{"formula": "Ga₂AlPAs₂ (010) surface", "sg": "Imm2", "case": "5.9 Å thick", "xc": "DFT (r2SCAN)", "conduction band minimum below the vacuum level [eV]": 5.06}
{"formula": "Hf₃SSe₂Te₃", "sg": "P3m1", "case": "chlorine atom occupying a tellurium lattice site (ClTe) (site 2 of 3), doped with 16.7% chlorine", "xc": "rev-vdW-DF2", "DOS near EF (about ±0.4 eV) [states/eV per atom]": 0.311}
{"formula": "GaB₃Sb₂P₂", "sg": "Cmm2", "xc": "MACE-MPA-0 (machine-learned potential)", "remark": "doubtful: it relaxed to a cell whose proportions differ from the given one's by over 8%", "bulk modulus [GPa]": 103}
{"formula": "hexagonal lithium iodide", "xc": "DFT (PBE)", "lattice constant a [angstrom]": 4.574, "unit cell dimension c [angstrom]": 7.413, "crystallographic density Dx [g cm⁻³]": 3.310, "average nearest-neighbour interatomic distance [angstrom]": 2.793, "minimum interatomic distance [angstrom]": 2.793, "experiment": "LiI (P63mc): a = 4.514, c = 7.311 Å (film, X-ray diffraction); LiI (cubic, Fm-3m): density = 4.076 g/cm³"}
{"formula": "GaS", "sg": "P63mc", "case": "sheet, 3 layers", "xc": "PET-OMat-S+D3(BJ) (machine-learned potential)", "cleaving energy [J m⁻²]": 0.30}
{"formula": "KO3Br", "sg": "R3m", "xc": "hybrid DFT (HSE06)", "theoretical direct band gap [eV]": 5.186}
{"formula": "In3GaSbP3", "sg": "R3m", "xc": "DFT (r2SCAN)", "lattice constant a [angstrom]": 8.405, "unit cell dimension c [angstrom]": 10.37}
{"formula": "SrCu₂Ga (112̄0) surface", "sg": "R3̄m", "case": "4.2 Å thick", "xc": "PBE+D3(BJ)", "theoretical bandgap energy [eV]": 0.00}